Calculated properties

crystal, symmetry, system, experiment, functional, remark, result
ordered BaAg2In1.5Ga0.5, "P-4m2, no. 115", "+1% uniaxial strain along [110], other dimensions held", -, MACE-MPA-0 (machine-learned potential), -, "energy relative to the unstrained cell 0.386 meV/atom; uniaxial stress, positive in tension 0.446 GPa"
RbYbSe2, R-3m, on the lattice of RbEuSe2, -, MVS, 4f levels left out, theoretical band gap 3.02 eV
Hf2Zr2Se7Te, Cm, at 6 GPa, -, TM, -, density of states within about 0.4 eV of the Fermi level 0.180 states/eV per atom
ZrTaGaC, "P-6m2, no. 187", -, -, r2SCAN, -, volume 15.5 Å³ per atom
PbZn2O3, "Immm, no. 71", -, -, SevenNet-0 (machine-learned potential), -, lowest optical phonon at the zone centre (negative if imaginary) -138.1 cm⁻¹
LaSF (lanthanum sulfofluoride), "P4/nmm, no. 129", +1% biaxial strain in the (001) plane, unstrained LaSF (P4/nmm): volume = 18.96 Å³/atom (diffraction), PET-MAD-S 1.6 (machine-learned potential), -, volume 19.3 Å³ per atom
Hg3WN4, "I-42m, no. 121", -1% uniaxial strain along [001], -, MACE-MPA-0 (machine-learned potential), -, "energy relative to the unstrained cell 0.251 meV/atom; uniaxial stress, positive in tension -0.498 GPa"
ZrTa2Ti3Sn3, "Amm2, no. 38", on the lattice of Hf2ZrTi3Sn3, -, HISS, -, density of states within about 0.2 eV of the Fermi level 0.343 states/eV per atom
LuWF6, "Fm-3m, no. 225", -, -, PET-MAD-S 1.6 (machine-learned potential), -, shear modulus (Hill average) 31.29 GPa; Young's modulus (Hill average) 84.55 GPa; elastic constant C11 261.6 GPa; elastic constant C12 11.34 GPa; elastic constant C44 5.65 GPa; Poisson's ratio (Hill average) 0.351
RbLi2CrO4, "I-42m, no. 121", spins alternating (001) planes, -, v2-sregTM, -, largest spin moment on one atom 0.886 μB
RbCdCl2Br, P4/mmm, "+2% uniaxial strain along [001], other dimensions held", -, HSE06, -, electron effective mass 0.24 electron masses
RuAu7, "Fm-3m, no. 225", -, -, LDA, -, density of states within about 0.2 eV of the Fermi level 0.925 states/eV per atom
Fe6Cu3PdNi2, "P4/mmm, no. 123", -0.75% biaxial strain in the (001) plane, -, HISS, -, theoretical band gap 0.00 eV
WCu3, "Immm, no. 71", -, -, HSE06, -, formation energy 0.58 eV per atom
PtN2, Pa-3, -1.5% biaxial strain in the (111) plane, -, r2SCAN+rVV10, -, volume 9.2 Å³ per atom
FeNi4Cu2, "C2/m, no. 12", -, -, PET-OMat-S (machine-learned potential), -, bulk modulus 170 GPa
Li2CaAg2P2, "R-3m, no. 166", -1.6% biaxial strain in the (10-10) plane, -, r2SCAN, -, volume 17.1 Å³ per atom
TlSe-type In0.5Ga0.5Se, -, at 2 GPa, -, r2SCAN, -, change in volume -5.746 %
SrAg2SnS3Se, "P1, no. 1", -, -, PET-OMat-S (machine-learned potential), -, lowest optical phonon at the zone centre (negative if imaginary) 38.05 cm⁻¹
ZrPt7, "Fm-3m, no. 225", +3% uniaxial strain along [111], -, HSE06, -, density of states within about 0.2 eV of the Fermi level 0.715 states/eV per atom
tetrarooseveltite (bismuth orthoarsenate), -, -, -, TASK, -, theoretical band gap 4.33 eV
ordered MgSe0.25S0.25Te0.5, "P1, no. 1", -, -, HSE06, -, volume 28.7 Å³ per atom
BaLa2MnS5, "I4/mcm, no. 140", spins alternating (101) planes, -, HSE06, doubtful: it includes the strain energy of another functional's geometry, energy relative to the ferromagnetic start -14.08 meV per Mn atom
Sn2Se3, R-3m, on the lattice of Sn2Te3, -, rVV10, -, mean distance to the nearest neighbour 2.900 Å; mean distance from the Se site to its first shell of neighbours 2.976 Å